Simulation summary

| compound | symmetry | system | theory | remark | result | expt. |
|---|---|---|---|---|---|---|
| In₂Te₅ | I4/m | - | optB88-vdW | - | hole mass (harmonic mean over directions) 0.291 m_e | - |
| CrMnPGe | P3m1 | - | PET-OMat-S (machine-learned potential) | not the ground state | bulk modulus 114 GPa | - |
| ScGe₂SbTe₅ | P3m1 | - | LDA | doubtful | electron effective mass 0.26 m_e | - |
| AlYO₃ | P3m1 | at 2 gigapascals | PBEsol | without LO-TO splitting | highest zone-center phonon 725 cm-1 | - |
| Co₂GaSn | P4/mmm | - | PBE | - | magnetic moment 0.35 μB/atom | - |
| GeSi2O6 | C222 | +1% uniaxial strain along [001] | LDA | - | calculated smallest direct gap 4.635 eV | - |
| ZrNiGe₂Si₂ | C2 | at the lattice parameters of TiNiGe₂Si₂ | LDA | - | density of states within about 0.2 eV of the Fermi level 0.468 states/eV per atom | - |
| In3GaN4 | P3m1 | - | GFN1-xTB (tight binding) | - | shear modulus (Hill average) 32.17 GPa; Young's modulus (Hill average) 85.29 GPa; elastic constant C11 124.6 GPa; elastic constant C12 58.16 GPa; elastic constant C13 54.88 GPa; elastic constant C33 150.3 GPa | - |
| Al₂InGaO₆ | P6̄m2 | - | PBE | doubtful | hole mass (harmonic mean over directions) 1.855 m_e | - |
| Ti₃C₂Ge | P6₃/mmc | - | PBE | - | volume 12.4 Å³/atom | - |
| chalcopyrite MgGeAs₂ | - | at the lattice parameters of MgSiAs₂ | r2SCAN+D3(BJ) | - | elastic constant C13 68.54 GPa; elastic constant C33 81.48 GPa; elastic constant C44 44.19 GPa; Poisson's ratio (Hill average) 0.341; longitudinal speed of sound in a polycrystal 5.068 km/s; transverse speed of sound in a polycrystal 2.493 km/s | - |
| ordered GaP₀.₅Sb₀.₅ | Cm | - | PBE | - | density of states within about 0.2 eV of the Fermi level 0.343 states/eV per atom | - |
| InCuO | Cmme | - | LDA | - | volume 16.2 Å³/atom | - |
| Fe4Pt3Pd | Cmmm | - | RPBE | - | density of states within about 0.2 eV of the Fermi level 0.656 states/eV per atom; spin polarisation near the Fermi level -46.43 %; largest spin moment on one atom 2.952 μB | - |
| GeSSe | - | two-dimensional (2D) nanosheet | PBEsol | - | work function 5.68 eV | - |
| ordered Ge₀.₂₅Si₀.₇₅O₂ | Cmmm | (001) biaxial strain, ε = -0.8% | PBEsol | - | longest distance from Si to its first shell of neighbours 1.826 Å; strain normal to the (001) plane 0.452 % | - |
| GeSiN2O | P21 | -0.75% biaxial strain in the (010) plane | PBEsol | - | static dielectric constant 6.8 | - |
| MoTe2 | - | sheet | HSE06 | - | calculated band gap 1.68 eV | - |
| ordered Ge₀.₂₅Si₀.₇₅ | P3m1 | - | GFN1-xTB (tight binding) | - | electron effective mass 0.30 m_e | - |
| Zn₈S₂Se₃Te₃ | Pm | - | PBEsol | - | electron effective mass 0.08 m_e | - |
| PbGe₂SnTe₅ | P3m1 | (0001) biaxial strain, ε = +2% | rev-vdW-DF2 | doubtful | density of states within about 0.2 eV of the Fermi level 0.494 states/eV per atom | - |
| CdHgPBr | Pmm2 | at 8 GPa | B3LYP | - | calculated smallest direct gap 2.693 eV | - |
| Ta2TiVC4 | Pmmm | - | LAK | - | density of states within about 0.2 eV of the Fermi level 0.347 states/eV per atom | - |
| KNdV₃O₈ | R3̄ | - | PBE+U | - | volume 14.3 Å³/atom | - |
| monoclinic AlNbO4 | C2/m | +1% uniaxial strain along [100] | RPBE | - | calculated band gap 3.70 eV | - |
| GaAl₂P₃ | P3m1 | - | PBE | - | density 2.873 g/cm³; mean distance to the nearest neighbour 2.381 Å; lattice constant a 3.885 Å; lattice constant c 19.16 Å; mean distance from the P site to its 4 nearest neighbours 2.384 Å | - |
| LuBiTi2O6 | P4/mmm | at 2 GPa | LDA | - | lattice constant a 3.805 Å; lattice constant c 7.793 Å; density 8.471 g/cm³; mean distance to the nearest neighbour 2.052 Å; shortest distance from O to its first shell of neighbours 1.876 Å; longest distance from O to its first shell of neighbours 2.021 Å | - |
| CaZrO₃ | P4mm | - | PBEsol | - | static dielectric constant 38.7 | CaZrO3 (orthorhombic perovskite, Pnma): static permittivity = 30 |
| cubic perovskite KMgF₃ | - | (110) biaxial strain, ε = -1% | PBE | - | lowest optical phonon at the zone centre (negative if imaginary) 142.5 cm⁻¹; mean electronic relative permittivity 2.057; long-wavelength refractive index (mean over directions) 1.434 | unstrained KMgF3 (Pm-3m): electronic permittivity = 1.85 (single crystal, infrared reflectivity at room temperature), refractive index = 1.404 (at 632.8 nm) |
| Sc₃BAlN₅ | Cm | - | r2SCAN | without LO-TO splitting | highest zone-center phonon 1174 cm-1 | - |
| perite (PbBiO₂Cl) | - | (100) biaxial strain, ε = -1% | HSE06@PBE | - | calculated band gap 2.90 eV | PbBiO2Cl (Cmcm): optical gap = 2.45 eV (at an unstated temperature, by diffuse reflectance, on a powder) |
| NiBr2 | - | sheet, -2% uniaxial strain in its plane, at right angles to a shortest lattice vector | PBEsol | - | magnetic moment 0.67 μB/atom | - |